First-principles data

- (001)-oriented orthorhombic VW2 surface (Fmmm, #69), slab thickness = 6.5 Å: GGA-PBEsol density of states within about 0.2 eV of the Fermi level 1.050 states/eV per atom
- Heusler FeCo2Ge (Fm-3m, #225): GGA-PBEsol lattice constant a 5.666 Å, density 8.998 g/cm³, mean distance to the nearest neighbour 2.453 Å, shortest distance between two atoms 2.453 Å [expt.: a = 5.738 Å]
- GeSi2N4 (Cc), neutral Si-on-Ge antisite, 28-atom cell: GGA-PBE mean outward shift of the defect site's first shell of neighbours -0.092 Å, largest shift of a host atom 0.097 Å
- YInN2 (I41/amd), (001) surface, 9.3 Å film: WC (remark: doubtful: it includes the strain energy of another functional's geometry) surface energy 1.1 J/m²